Calculated properties

| Formula | Symmetry | Method | Atomic volume [Å^3/atom] | experiment |
|---|---|---|---|---|
| Pb2TiSnO6 (lead titanium tin oxide) | P4mm | r2SCANh | 13.1 | - |
| alpha-LiNH2 | I-4 | DFT-r2SCAN | 7.8 | volume 8.13 Å³/atom (diffraction) |
| BaGa2GeS6 | P1 | HSEsol | 22.8 | - |
| NiGaO(PO4) | C2/c | DFT-r2SCAN | 10.6 | - |
| Co3Fe9O16 (cobalt iron oxide) | P2/m | r2SCAN+U | 10.6 | - |
| CuHgSBr | Pmma | DFT-PBE | 25.0 | volume 23.77 Å³/atom (diffraction) |
| Rb2TiSiO5 | Cm | DFT-r2SCAN | 18.8 | - |
| Mn3Co2Rh4Ge3 (manganese cobalt rhodium germanide) | P-3m1 | DFT-r2SCAN | 13.1 | - |